Simulation summary

TPSS gives tetragonal ordered Sc0.5Al0.5N [#123] (ε_biax = +3.6% in the (001) plane) a theoretical lowest direct bandgap of 0.821 eV.
HSE06 gives monoclinic BaSr3Mg2As4 (barium strontium magnesium arsenide) [#8] (+1.5% [001] uniaxial strain) a theoretical lowest direct bandgap of 1.644 eV.
HSE06 predicts that zinc-blende InSb [F-43m] (remark: doubtful: the gap is so narrow that the bands may be crossed or inverted) has a theoretical lowest direct bandgap of 0.106 eV. Measurements on it find a band gap of 0.17 eV (298 K, direct).
HSE06 gives rhombohedral Pb5S2Se2Te [#160] a theoretical lowest direct bandgap of 0.863 eV.
HISS+SOC predicts that tetragonal GaAl4N2P3 [#119] (ε_biax = -0.8% in the (001) plane) has a theoretical lowest direct bandgap of 0.866 eV, a strain energy Es of 1.147 meV atom⁻¹ and an average in-plane normal stress (+ tensile, − compressive) of -1.511 GPa.
HSE06 predicts that tetragonal Na-Ba-Sr-Bi compound Na2BaSrBi2 [#115] has a theoretical lowest direct bandgap of 1.368 eV and a hole effective mass (harmonic mean over directions) of 0.982 m_e.
HSE06 gives tetragonal MgAl2Te4 (magnesium aluminum telluride) [#82] a theoretical lowest direct bandgap of 3.015 eV and a hole effective mass (harmonic mean over directions) of 0.407 m_e.
HSE06 gives hexagonal perovskite CsMgCl3 a theoretical lowest direct bandgap of 6.690 eV. Experimentally, it has a band gap of 8.5 eV.